{"formula": "Ac-Ni-Zn compound AcNiZn2", "sg": "Pnma", "xc": "DFT-r2SCAN", "hyperbolic bandwidth [eV]": 0.00, "metric chroma (C*)": 1, "lightness in CIE L*a*b* colour space": 82, "a*": -1, "colour coordinate b*": 1, "smallest principal value of ħω_p [eV]": 2.24}
{"formula": "C15 V2Ta", "xc": "r²SCAN+rVV10", "elastic shear modulus [GPa]": 32, "elastic modulus [GPa]": 93, "experimental value": "shear modulus 47.8 GPa (10 K, resonant ultrasound spectroscopy); V2Ta (alloy, Im-3m): Young's modulus 143.8 GPa (295 K, resonant ultrasound spectroscopy)"}
{"formula": "titanium niobium antimonide (Ti2NbSb)", "sg": "P4/mmm", "xc": "DFT-PBEsol", "E_f [eV atom⁻¹]": -0.4}
{"formula": "Sc3GeTe2", "sg": "Fddd", "xc": "DFT-r2SCAN", "D_calc [g/cm3]": 5.32, "E_compound − E_competing phases [meV/atom]": -8, "energy of cohesion [eV atom⁻¹]": 4.68, "DOS at EF [per eV per atom]": 0.43}
{"formula": "BaBPO5", "sg": "P3221", "xc": "PBE0", "calculated bandgap [eV]": 8.3}
{"formula": "spinel Ni2GeO4", "case": "temperature: 300, grain: 50, mass of: O, mass: 64.0", "xc": "Boltzmann equation in r²SCAN+U, with O's mass set to 64", "r2SCAN+U BTE mode-averaged phonon linewidth normalized by frequency at 300 K with mass substitution on one element [%]": 0.66, "coherence fraction κC/κL at 300 K (r2SCAN+U, BTE, one element's mass changed) [%]": 2.32, "relative contribution of four-phonon processes to the scattering of heat-carrying modes at 300 K, from the r²SCAN+U Boltzmann transport equation with the atomic mass of one element modified [%]": 4.8, "Λ50 at 300 K (phonon BTE, r2SCAN+U, mass of one element changed) [nm]": 50.3}
{"formula": "radium strontium titanium oxide (RaSrTi2O6)", "sg": "P4/mmm", "xc": "r²SCANh", "calculated bandgap [eV]": 3.0}
{"formula": "alpha-Fe2O3", "sg": "R-3c", "xc": "HSE06, on the structure from r²SCAN+U", "high-frequency relative permittivity": 6.10, "experimental value": "electronic permittivity 6.7 (single crystal, along c, infrared reflectivity)"}
{"formula": "Mg3Se2S", "sg": "P-3m1", "case": "temperature: 300", "xc": "Boltzmann equation in r²SCAN+rVV10", "direction-averaged lattice contribution to the thermal conductivity at 300 K from Boltzmann transport theory at the r2SCAN level [W/mK]": 5.33, "minimum over directions of the lattice thermal conductivity (LTC) at 300 K using r²SCAN with a dispersion correction [W/mK]": 5.13, "anisotropy factor κ_lat(max)/κ_lat(min) at T = 300 K from the BTE with the r2SCAN meta-GGA": 1.06, "r2SCAN BTE mode-averaged phonon linewidth normalized by frequency at 300 K [%]": 2.27, "Wigner coherence term as a fraction of the total lattice thermal conductivity at 300 K (r2SCAN, Boltzmann transport) [%]": 4.55}
{"formula": "Th-Sc-Sn compound ThScSn", "sg": "P63/mmc", "xc": "DFT-r2SCAN", "elastic shear modulus [GPa]": 45, "elastic modulus [GPa]": 113}
{"formula": "copper palladium sulfide (CuPdS2)", "sg": "Pmna", "xc": "Boltzmann equation in r²SCAN", "Wigner coherence term as a fraction of the total lattice thermal conductivity at 300 K (r2SCAN, Boltzmann transport) [%]": 1.03, "r2SCAN BTE mode-averaged phonon linewidth normalized by frequency at 300 K [%]": 0.83}
{"formula": "lithium lanthanum selenide (LiLa3Se4)", "sg": "Pm-3m", "xc": "r²SCAN+rVV10", "D_calc [g/cm3]": 5.61, "E_compound − E_competing phases [meV/atom]": 12, "energy of cohesion [eV atom⁻¹]": 5.27, "DOS at EF [per eV per atom]": 0.28}